1. m-ZrO2: HSE calculated band gap 5.29 eV [lab value: band gap = 5.5 eV]
2. Ba3ZrTa2O9 (P4/mmm), S at the O position (site 2 of 4), 1 in 18: HSE substitution energy 3.64 eV
3. Ca5Ga3 (Fmmm), Sr substituting for Ca (4-fold site), 1 in 20: r²SCAN lattice constant a 11.23 Å, lattice constant b 11.23 Å, lattice constant c 14.90 Å, mean distance from the doped site to its 4 nearest neighbours 3.273 Å, change in volume per atom 0.807 %
4. Ti2Ta2Zn (Fmmm), (001) surface, 11.0 Å film: HSE density of states within about 0.2 eV of the Fermi level 0.780 states/eV per atom
5. LaCu2P2(11-20) slab (P-3m1), 7.9 Å film: r²SCAN mean distance to the nearest neighbour 2.399 Å, distance between the film's outermost nuclei 6.082 Å, shortest distance between two atoms 2.231 Å
6. Zr9Mo3PdRh5 (P312), far pair: r²SCAN density of states within about 0.4 eV of the Fermi level 0.573 states/eV per atom, interaction energy of the pair (negative for attraction) -0.080 eV
7. Bi2S2Se, neutral Bi vacancy in a sheet, 35-atom cell: HSE (remark: doubtful) work function 6.79 eV
8. Y2CoZn (P4/mmm), neutral Y antisite on the Zn site, 32-atom cell, from the pure elements: GGA-PBEsol formation energy 1.87 eV